{"compound": "C₁₄H₁₀Br₂", "space_group": "P2₁/c", "system": "under 1 GPa pressure", "observed": "C14H10Br2 (P21/c) at ambient pressure: volume 11.83 Å³/atom (293 K, diffraction)", "method": "MACE-MPA-0+D3(BJ) (machine-learned potential)", "remark": "doubtful: it relaxed to a cell whose proportions differ from the given one's by over 8%", "V/N [Å³ per atom]": 11}
{"compound": "MnPt10", "space_group": "C2/m", "method": "MS-B86bl", "remark": "doubtful: it includes the strain energy of another functional's geometry", "heat of formation [eV atom⁻¹]": -0.2}
{"compound": "MnZrSrBaO₆", "space_group": "F-43m", "system": "spiral magnetic structure, 120° turn angle", "method": "r2SCAN meta-GGA", "maximum spin magnetic moment on a single atom [Bohr magnetons]": 2.486, "energy difference ΔE with respect to the FM-initialised solution [meV per Mn atom]": -18.13}
{"compound": "TiPbSe₃", "space_group": "Pm-3m", "method": "r2SCAN meta-GGA", "remark": "doubtful: two programs disagree under PBEsol", "index of refraction at 193 nm": 0.976, "extinction coefficient at 193 nm": 1.295}
{"compound": "NO₂", "space_group": "P-1", "system": "under 4.5 GPa pressure", "method": "HSE06+D3", "me* [m_0]": 2.01}
{"compound": "Ni₂Pt₂Fe₃Mn₃", "space_group": "P4mm", "system": "under 1.5 GPa pressure", "method": "HSE06 hybrid DFT", "magnetic moment [μB per atom]": 2.3}
{"compound": "Sc5RhPd4", "space_group": "P4/mmm", "method": "LAK", "density of states N(E) averaged over approximately EF ± 0.2 eV [states/eV per atom]": 0.543}
{"compound": "HfIrSi5", "space_group": "P4/mmm", "system": "on the lattice of HfIrGa5", "method": "r2SCAN meta-GGA", "mean nearest-neighbour (NN) spacing [Å]": 2.619, "avg. 1NN shell distance (Si site) [Å]": 2.849}